- Sr2FeBiO6 (space group P4/mmm, #123): PBEsol calculated band gap 0.00 eV
- Fe2PdPt3Ni2 (space group Pmmm, #47): PBEsol calculated band gap 0.00 eV
- ordered WGe0.5Si1.5 (space group Pm, #6): r2SCAN calculated band gap 0.00 eV
- YAlO3 (yttrium monoaluminate) (space group R-3c, #167), (0001) plane strained biaxially by +1%: PBE calculated band gap 4.92 eV
- GaAlO3 (space group R3, #146): HSE06@PBE calculated band gap 5.41 eV; vs measured: GaAlO3 (alloy, R-3c): band gap 6.45 eV (film, XPS energy-loss onset)
- ZrSnSSe3, two-dimensional (2D) nanosheet: vdW-DF-C09 calculated band gap 0.00 eV
- δ2-molybdenum mononitride, uniaxially strained by +1% along [1-100]: PBEsol calculated band gap 0.00 eV; vs measured: unstrained MoN (hexagonal, ordered, P63mc): band gap 0 eV (a metal, no gap)
- MnNb2O6 (manganese(II) niobate) (space group P42/mnm, #136), lattice parameters set to MgNb2O6 values: HSE06 calculated band gap 1.75 eV
- cubic barium metatitanate (space group Pm-3m, #221), (111) plane strained biaxially by +2.4%: PBE+U calculated band gap 1.80 eV; vs measured: unstrained BaTiO3 (Pm-3m): band gap 3.41 eV (thermal gap from high-temperature equilibrium conductivity (above 600 C), conductivity minimum vs PO2)
- GaTe (gallium monotelluride), two-dimensional (2D) nanosheet, lattice parameters set to GaSe values: r²SCAN+rVV10 calculated band gap 0.97 eV
- AgGaSeS (space group I212121): r2SCAN calculated band gap 1.22 eV; vs measured: AgGaSeS (alloy, I-42d): band gap 2.33 eV (nanostructure, UV-vis absorption edge extrapolation)
- GeC (germanium carbide) (space group P63/mmc, #194), under 2 GPa pressure: rev-vdW-DF2 calculated band gap 0.00 eV